zinc-blende ZnS (space group F-43m), (110) surface; r²SCAN+rVV10; semilocal EA 3.58 eV; ionisation energy I at the semilocal level 6.31 eV [measured: electron affinity = 3.8 eV ((110) face, photoemission ionisation energy minus band gap), ionisation energy = 7.5 eV ((110) face, photoemission)]
bismuth telluride Bi8Te9 (space group R-3m); r²SCAN+rVV10; elastic shear modulus 19 GPa; Young's modulus E 47 GPa
nickel copper silicide Ni15CuSi24 (space group P3m1), (20-21) slab, treated as non-magnetic; r²SCAN; surface energy σ 1.73 J/m^2
titanium tantalum carbide Ti3Ta2C4 (space group C2/m); PBEsol; bulk modulus K 239 GPa